Simulation summary

marcasite-type OsSb2
functional: PBEsol
formation enthalpy: -0.02 eV atom⁻¹
expt.: formation enthalpy = -0.0767 eV/atom (powder, high-temperature direct synthesis calorimetry)

Fe3SnC in Pm-3m
functional: r2SCAN
formation enthalpy: 0.34 eV atom⁻¹

MoC2 in I4/mmm
functional: PBEsol
formation enthalpy: 0.87 eV atom⁻¹

MgZnTe2 in R3m
functional: LDA
formation enthalpy: -0.59 eV atom⁻¹

Ru4Co3 in R-3m
functional: PET-OMat-S (machine-learned potential)
formation enthalpy: 0.19 eV atom⁻¹

ScAlO3 in R32
functional: r2SCAN
formation enthalpy: -3.53 eV atom⁻¹

Ba2ZrNbO6 in P4/mmm
functional: PBE
formation enthalpy: -3.02 eV atom⁻¹

TiNbV2N4 in P3m1
functional: PET-OMat-S (machine-learned potential)
formation enthalpy: -1.17 eV atom⁻¹

cubic BiF3, P-43m before relaxation
functional: PBE+D3(BJ)
formation enthalpy: -2.26 eV atom⁻¹
expt.: formation enthalpy = -904 kJ/mol (cubic)

RuNi3Si8 in P4/mmm
functional: PBE
formation enthalpy: -0.35 eV atom⁻¹

Ge7SeTe6 in R3
functional: PBEsol
formation enthalpy: -0.11 eV atom⁻¹

Pb4C3Ge in Amm2
functional: rev-vdW-DF2
formation enthalpy: 1.29 eV atom⁻¹

SiSn in F-43m
functional: SCAN
remark: doubtful: it includes the strain energy of another functional's geometry
formation enthalpy: 0.20 eV atom⁻¹

Nb4CN3 in Pm-3m
functional: PBEsol
formation enthalpy: -1.07 eV atom⁻¹

PbHgS2 in I4/mcm
functional: r2SCAN
formation enthalpy: -0.31 eV atom⁻¹

Ta3MoS7Se in P3m1
functional: PBE+D3(BJ)
formation enthalpy: -1.08 eV atom⁻¹

ordered Sn0.2Si0.3Ge0.5 in I-4m2
functional: PBEsol
formation enthalpy: 0.07 eV atom⁻¹

MgNi3Si2O8 in P-3m1
functional: PBE+U
formation enthalpy: -2.37 eV atom⁻¹

AgAu2 in I4/mmm
functional: PET-MAD-S 1.6 (machine-learned potential)
formation enthalpy: -0.04 eV atom⁻¹

CaInGe in P-62m
functional: PET-OMAD-S (machine-learned potential)
formation enthalpy: -0.49 eV atom⁻¹

InGaAlAs3 in P3m1
functional: r2SCAN+D3(BJ)
remark: doubtful: it includes the strain energy of another functional's geometry
formation enthalpy: -0.44 eV atom⁻¹

NiCdO4 in Amm2
functional: rev-vdW-DF2
formation enthalpy: -0.46 eV atom⁻¹

Hf3SnO8 in Amm2
functional: LDA
remark: doubtful: it includes the strain energy of another functional's geometry
formation enthalpy: -3.47 eV atom⁻¹

57R-SiC in R3m
functional: r2SCAN
remark: doubtful: it includes the strain energy of another functional's geometry
formation enthalpy: -0.36 eV atom⁻¹
expt.: SiC (cubic, F-43m): formation enthalpy = -65 kJ/mol